Calculated properties

DFT-HSE06 gives Zn4Se3Te (space group Amm2) a calculated widest gap near the Fermi level of 1.791 eV and a calculated gap between filled and empty levels of 1.791 eV. DFT-HSE06 predicts that Ge-site Bi in ZnAl2GeN4 (space group No. 121) (1 of 5 replaced) has a calculated widest gap near the Fermi level of 1.790 eV, a calculated gap between filled and empty levels of 0.843 eV, a net spin moment of the cell of 1 μB and a largest spin moment on one atom of 0.184 μB. MS-B86bl gives the neutral Mg vacancy in MgPb2SSe2 (space group No. 156) (24-site supercell) a calculated widest gap near the Fermi level of 0.460 eV and a calculated gap between filled and empty levels of 0.000 eV. DFT-HSE06 predicts that Sn-site Al in ordered SnSi1.5Ge1.5C (space group No. 5) (1 of 6 replaced) (remark: doubtful: the k-mesh, or the interpolation on it, may be too coarse) has a calculated widest gap near the Fermi level of 0.474 eV. B1WC gives Cl-site Se (site 2 of 4) in ordered Ga0.5Al0.5Cl2 (space group No. 14) (1 of 16 replaced) a calculated widest gap near the Fermi level of 2.541 eV, a calculated gap between filled and empty levels of 1.472 eV, a net spin moment of the cell of 1 μB and a largest spin moment on one atom of 0.320 μB. DFT-HSE06 predicts that Nb substituting for Ge in Cu2ZnGeTe4 (space group I-4) (1 in 4) has a calculated widest gap near the Fermi level of 0.349 eV, a calculated gap between filled and empty levels of 0.349 eV, a net spin moment of the cell of 1 μB and a largest spin moment on one atom of 0.861 μB. DFT-r2SCAN predicts that the neutral Cs vacancy (13-fold site) in ordered Cs1.5Na1.5As (space group No. 166) (32-site supercell) has a calculated widest gap near the Fermi level of 0.629 eV and a calculated gap between filled and empty levels of 0.000 eV. HSE12s predicts that the neutral N vacancy in MgLaNO (space group No. 26) (32-site supercell) has a calculated widest gap near the Fermi level of 0.820 eV, a calculated gap between filled and empty levels of 0.820 eV, a net spin moment of the cell of 1 μB and a largest spin moment on one atom of 0.060 μB. B1WC gives ordered Mg0.75Cd0.25Te (space group No. 115) a calculated widest gap near the Fermi level of 2.694 eV and a calculated gap between filled and empty levels of 2.694 eV. Experiment gives Mg0.75Cd0.25Te (alloy, F-43m) a band gap of 2.8 eV (film). DFT-r2SCAN gives In-site Cd (site 2 of 2) in ordered Sc0.25In0.5Ga0.25N (space group No. 160) (1 of 8 replaced) a calculated widest gap near the Fermi level of 1.542 eV and a calculated gap between filled and empty levels of 0.000 eV. DFT-HSE06 gives the neutral Zn vacancy in scandium zinc oxide (Sc2Zn2O5) (space group No. 164) (36-site supercell) a calculated widest gap near the Fermi level of 3.675 eV, a net spin moment of the cell of 2 μB and a largest spin moment on one atom of 0.339 μB. DFT-HSE06 predicts that SiSb4Te7 (space group No. 164) has a calculated widest gap near the Fermi level of 0.531 eV and a calculated gap between filled and empty levels of 0.531 eV. PBE0 predicts that dilithium oxide (space group No. 136) has a calculated widest gap near the Fermi level of 5.917 eV and a calculated gap between filled and empty levels of 5.917 eV. In experiments on Li2O (Fm-3m), the band gap is 8.0 eV. DFT-r2SCAN gives Br substituting for F in ScF3 (space group Pm-3m) (1 in 24) a calculated widest gap near the Fermi level of 4.650 eV and a calculated gap between filled and empty levels of 4.650 eV. DFT-HSE06 predicts that a neutral Sb-on-As antisite (site 1 of 4) in Al7As4Sb3 (space group Cm) (28-atom cell) has a calculated widest gap near the Fermi level of 1.424 eV and a calculated gap between filled and empty levels of 1.424 eV. Experiment gives Al7As4Sb3 (alloy, F-43m) a band gap of 1.64 eV (film, photocurrent spectrum). DD-RSH-CAM gives Hg-site Cd (5-fold site) in mercuric tellurite (space group No. 2) (1 of 8 replaced) a calculated widest gap near the Fermi level of 4.676 eV and a calculated gap between filled and empty levels of 4.676 eV. evGW0@r2SCAN predicts that calcium monoaluminate (space group No. 11) has a calculated widest gap near the Fermi level of 7.851 eV and a calculated gap between filled and empty levels of 7.851 eV. DFT-r2SCAN predicts that S-site Cl in ordered Rb2S0.5Se0.5 (space group No. 123) (12.5% Cl substitution) (remark: doubtful: the moment doesn't fit the electron count, so bands are partly filled on this k-mesh) has a calculated widest gap near the Fermi level of 2.093 eV and a calculated gap between filled and empty levels of 0.000 eV. DFT-r2SCAN predicts that Hg substituting for Zn in Zn2PN3 (space group Cmc21) (25% Hg) has a calculated widest gap near the Fermi level of 1.764 eV and a calculated gap between filled and empty levels of 1.764 eV. Experimentally, Zn2PN3 (Cmc21) has an optical gap of 3.7 eV (at an unstated temperature, by diffuse reflectance spectroscopy, on a powder). rSCAN predicts that the neutral N vacancy (4-fold site) in Al3NP2 (space group No. 156) (36-site supercell) (remark: doubtful: the moment doesn't fit the electron count, so bands are partly filled on this k-mesh) has a calculated widest gap near the Fermi level of 0.367 eV and a calculated gap between filled and empty levels of 0.000 eV. HSE12 predicts that a freestanding sheet of zirconium tin selenide (Zr4SnSe10) has a calculated widest gap near the Fermi level of 1.332 eV and a calculated gap between filled and empty levels of 1.332 eV. DFT-HSE06 predicts that O-site Cl (site 3 of 5) in lead scandium tantalum oxide (space group No. 25) (16.7% Cl substitution) (remark: doubtful: the moment doesn't fit the electron count, so bands are partly filled on this k-mesh) has a calculated widest gap near the Fermi level of 2.249 eV, a calculated gap between filled and empty levels of 0.000 eV, a net spin moment of the cell of 0.874 μB and a largest spin moment on one atom of 0.163 μB. DFT-HSE06 gives Bi-site Ag in magnesium bismuth oxide (MgBi2O6) (space group No. 136) (1 of 8 replaced) a calculated widest gap near the Fermi level of 1.188 eV and a calculated gap between filled and empty levels of 1.188 eV. In the lab, undoped MgBi2O6 (trirutile, P42/mnm) shows a band gap of 1.61 eV. DFT-HSE06 gives Cl substituting for F (2-fold site) in LiTl4F5 (space group I4/m) (1 in 15) a calculated widest gap near the Fermi level of 3.063 eV and a calculated gap between filled and empty levels of 3.063 eV. DFT-PBEsol gives vanadium-site Ta in calcium vanadium oxide (CaV2O5) (space group No. 59) (1 of 8 replaced) (remark: doubtful: the moment doesn't fit the electron count, so bands are partly filled on this k-mesh) a calculated widest gap near the Fermi level of 2.536 eV and a calculated gap between filled and empty levels of 0.000 eV. vdW-DF-cx predicts that PdPbF6 (space group R-3) has a calculated widest gap near the Fermi level of 1.546 eV and a calculated gap between filled and empty levels of 1.546 eV. HSE12s gives SnGe2STe2 (space group P3m1) a calculated widest gap near the Fermi level of 0.727 eV and a calculated gap between filled and empty levels of 0.727 eV. DD-r2SCANH predicts that Pb-site Cu in BaPb2C2O6F2 (space group No. 166) (1 of 8 replaced) (remark: doubtful) has a calculated widest gap near the Fermi level of 4.916 eV. DFT-HSE06 gives a neutral Zn-on-Cd antisite in CdZn2Se3 (space group I-4m2) (30-atom cell) a calculated widest gap near the Fermi level of 1.938 eV and a calculated gap between filled and empty levels of 1.938 eV. DFT-HSE06 predicts that a neutral O interstitial in MgSc2GeO6 (space group R3) (40-atom cell) has a calculated widest gap near the Fermi level of 6.080 eV and a calculated gap between filled and empty levels of 6.080 eV. HISS gives the neutral O vacancy (3-fold site) in cesium iron molybdenum oxide (CsFeMo2O8) (space group No. 164) (36-site supercell) (remark: not the ground state; doubtful) a calculated widest gap near the Fermi level of 1.347 eV. DFT-HSE06 gives ferrous pseudobrookite (FeTi2O5) (remark: doubtful) a calculated widest gap near the Fermi level of 1.944 eV.